Calculated properties

## BaRu2O6 [Pbam], (100) surface, 6.0 Å film
r2SCAN results
surface energy per unit area: 0.86 J m-2

## FeAl3 [P42/mnm], (001) surface, 9.4 Å film
HLE17 results
work function Φ: 4.53 eV

## CaSrO₂ [P4/mmm], point defect P_{O} (next to 2 Ca and 4 Sr), 1 in 16
HSE06 results
remark: doubtful: the run may have ended in a false, metastable or unconverged electronic or spin state
computed maximum bandgap in the neighbourhood of the Fermi energy: 2.606 eV
computed HOMO-LUMO gap: 0.000 eV

## VTi₂Hf₂N₅ [R3̄m], point defect P_{N} (next to 6 Hf), 6.67% P
BEEF-vdW results
density of states within about 0.4 eV of the Fermi energy: 0.511 states/eV per atom

## Zn₂Ag₆Au, (110)-cut slab, about 11 Å thick (on the ordered crystal's own axes)
PBEsol results
lattice parameter a: 5.332 Å
cell parameter along the b axis: 9.764 Å
mean NN distance: 2.622 Å
thickness excluding van der Waals radii: 10.09 Å

## Ge₂MgSb₇Te₁₄ [P3m1], middle pair
LDA results
remark: doubtful: it includes the strain energy of another functional's geometry
defect pairing energy (negative when pairing is favourable): 0.173 eV

## ZnHgS₂, (100)-cut slab, about 10 Å thick (on the ordered crystal's own axes), with Se for the outermost S
PBEsol results
mean NN distance: 2.349 Å
thickness excluding van der Waals radii: 8.828 Å
separation between a replacement atom and the closest atom in the rest of the thin film: 2.374 Å

## Ag₄Au₄Pd [I4/mmm]
AM05 results
density of states within about 0.2 eV of the Fermi energy: 0.253 states/eV per atom

## BaAu2GeTe4 [I222], (010) surface, 7.9 Å film
HSE06 results
ionization potential (IP): 6.03 eV

## Hf2Co6B, (111) film, about 9 Å thick (on the ordered crystal's own axes)
PBEsol results
computed band gap: 0.00 eV

## Al₃AgNi₂ [P4/mmm], point defect V_{Al}⁰ (8-fold site), 24-atom cell
PBEsol results
density of states within about 0.4 eV of the Fermi energy: 0.410 states/eV per atom

## BaPtGa3 [C2/c]
PBEsol results
density of states within about 0.4 eV of the Fermi energy: 0.443 states/eV per atom

## spinel manganese(IV) oxide
r2SCAN results
remark: not the ground state
maximum site-projected spin moment: 2.711 μB
measured: MnO2 (P42/mnm): ordered moment 2.34 μB (for Mn)

## HgZnO2 [R-3m], (11-20) surface, 8.0 Å film
r2SCAN results
computed band gap: 1.41 eV

## fergusonite-type yttrium vanadate, point defect Nb_{Y}, 1 in 4
HSE06 results
remark: doubtful: it includes the strain energy of another functional's geometry
energy of substitution: 3.60 eV

## Ga₃Co₄Cr [P4/mmm], point defect Co_{Cr}⁰, 32-atom cell, from the pure elements
PBEsol results
E_form: 0.36 eV

## Al₂GaIn₄As₇ [R3m], point defect V_{Al}⁰ (site 2 of 2), 42-atom cell
HSE06 results
computed HOMO-LUMO gap: 0.000 eV

## In₂Sb₄O₈BrCl [I4/mmm]
HSE12 results
remark: doubtful: it includes the strain energy of another functional's geometry
mixing energy relative to InSb₂O₄Br and InSb₂O₄Cl in the P4/mmm structure: 1.781 meV atom⁻¹

## Cu₂La₂O₅ [Pbam], point defect In_{Cu}, 1 in 8
PBEsol results
energy of substitution: -0.59 eV

## Mo₃TiZr₂N₆ [P312], point defect P_{N}, 1 in 18
TM results
remark: doubtful: the cells may differ in a second way, such as a distortion that only some of them made, so their differences needn't come from the stated change
density of states within about 0.4 eV of the Fermi energy: 0.321 states/eV per atom

## Zr₂Mg₃ [R3̄m], point defect Cd_{Mg} (next to 9 Mg and 3 Zr), 3.7% Cd
PBEsol results
density of states within about 0.4 eV of the Fermi energy: 0.806 states/eV per atom

## La6As2P3Se [P-1], neutral H interstitial, 36-atom cell
HSE06 results
density of states within about 0.4 eV of the Fermi energy: 0.154 states/eV per atom

## ZnCaAsCl, point defect Se_{Cl} in a sheet, 1 in 8
HSE06 results
remark: doubtful: it includes the strain energy of another functional's geometry
energy of substitution: 2.55 eV

## AgTiHfHg [Cmm2]
PBEsol results
compression modulus: 119 GPa

## AlFeRuTa [F4̄3m], point defect Os_{Fe}, 1 in 8
SG4 results
computed HOMO-LUMO gap: 0.133 eV

## (101) NbSiSb surface [P4/nmm], 13.3 Å film
r2SCAN results
density of states within about 0.2 eV of the Fermi energy: 0.548 states/eV per atom

## W3Mo2S10 [Cm], sheet, 1 layer
r2SCAN+D3(BJ)-ATM results
remark: doubtful: it includes the strain energy of another functional's geometry
enthalpy of formation: -0.97 eV per atom

## Bi₄SnLa₈Te₃ [R3̄m]
HSE06 results
density of states within about 0.4 eV of the Fermi energy: 0.267 states/eV per atom

## AsP [P3m1], atomically thin sheet, 1 layer
HSE06+D3(BJ) results
computed band gap: 2.59 eV
measured: bulk AsP (alloy, Cmce): band gap 0.23 eV (FTIR absorption)

## Sn₂HfS₃Se₃ [R3]
rVV10 results
remark: doubtful: two programs disagree under rVV10
hole eff. mass (directional harmonic avg.): 3.402 m_0

## Al₂Cu₃Au [C2/c], point defect Hg_{Au}, 1 in 8
PBEsol results
density of states within about 0.4 eV of the Fermi energy: 0.225 states/eV per atom

## L12 GaFe₃ [Pm3̄m], point defect Hg_{Ga}, 1 in 8
r2SCAN results
lattice parameter a: 3.665 Å
mean dopant-site bond length (CN = 12): 2.657 Å
change in average atomic volume: 1.984 %